At the optB88-vdW level, Cd2SnGeP4 (I-4, #82) shows a volume of 25.1 A^3/atom.
At the DFT (PBEsol) level, Ag3Al (Imm2, #44) shows a volume of 16.2 A^3/atom.
At the MS-PBEl level, CdHg2Zn2Se5 (R3m, #160) (under biaxial strain of +2.4% in the (0001) plane) shows a volume of 27.9 A^3/atom.
At the DFT (r2SCAN) level, BaSrAgBi (F-43m, #216) (under biaxial strain of +4.5% in the (111) plane) shows a volume of 37.1 A^3/atom.
At the DFT (r2SCAN) level, Pb3Ge2HgTe6 (C2/m) shows a volume of 30.9 A^3/atom.
Experimentally, BaCO3 (Pnma) has a volume of 15.23 Å³/atom (298 K, diffraction). At the DFT (PBEsol) level, BaCO3 (C2/m) shows a volume of 15.3 A^3/atom.
According to hybrid DFT (HSE06), Li4Si2SeS5 (P1, #1) has a volume of 20.1 A^3/atom.
At the MACE-MPA-0 (machine-learned potential) level, Sr6SnO8 (Fm-3m, #225) shows a volume of 17.8 A^3/atom.